Experimentally, C8H5N5 (P-1) has a volume of 11.91 Å³/atom (293 K, diffraction). triclinic C8H5N5 (No. 2) was studied in r2SCAN+rVV10, where its atomic volume equals 11.1 Å^3/atom.
Within r2SCAN, tetragonal Zr6CoCu (No. 139) is found to have an abs. cross section per particle volume (small sphere in water, 400–700 nm) of 15 μm²/μm³ and an abs. cross section per particle volume (small sphere in water, 700–1350 nm) of 4.1 μm²/μm³.
Within r2SCAN, tetragonal Ca2Ni4ZnSn3 (No. 115) is found to have an E_form of -0.36 eV atom⁻¹.
rhombohedral BaIn2Sb2 (No. 166) was studied in r2SCAN+rVV10, where its solar absorptance α_s (opaque) equals 58 %, its daylight transmittance of a 10 nm film equals 27 %, its width of the hyperbolic frequency range equals 0.00 eV and its average interband dielectric loss factor ε″ over the 800–2500 nm band equals 3.1.
orthorhombic Ti4FeRu (No. 38) was studied in r2SCAN, where its N(E_F) equals 0.72 per eV per atom.
Within r2SCAN, hexagonal Ti5CSb3 (No. 193) is found to have a carbon electric field gradient (V_zz) of -0.41 ×10²¹ V/m², a quadrupole asymmetry parameter for carbon of 0.00, an antimony electric field gradient (V_zz) of -18.2 ×10²¹ V/m², a quadrupole asymmetry parameter for antimony of 0.76, a magnitude of the Sb quadrupole coupling constant of 239 MHz and a highest Sb NQR frequency of 65.7 MHz.
Within HSE06, trigonal CsMn2SnBr8 (No. 147) is found to have a calculated direct band gap of 1.36 eV and a calculated E_gap with SO coupling of 0.61 eV.
Within r2SCAN, NiIn2 (Fddd) is found to have an E_form of -0.16 eV atom⁻¹.
Within r2SCAN, orthorhombic Cu3HfS4 (No. 38) is found to have a 3d-projected local density of states at the Fermi level per eV per copper atom of 0.57, a 5d-projected local density of states at the Fermi level per eV per hafnium atom of 0.13 and a 3p-projected local density of states at the Fermi level per eV per sulfur atom of 0.50.
Within r2SCAN, Ca2IrPd3Sb4 (P-4m2) is found to have a real permittivity ε′ at 633 nm of -6.3 and an imaginary part of the dielectric constant at a wavelength of 633 nm of 8.6.
monoclinic Mn2NbTe3 (No. 11) was studied in r2SCAN+rVV10, where its hole DOS effective mass equals 1.0 m_0, its N_v at 300 K equals 2.7e+19 cm^-3 and its separation of the two highest valence bands in the VBM spin channel equals 0.05 eV.
Within r2SCAN+U, triclinic Tl2NiAsF6 (No. 2) is found to have a CBM effective mass of 4.10 m_0.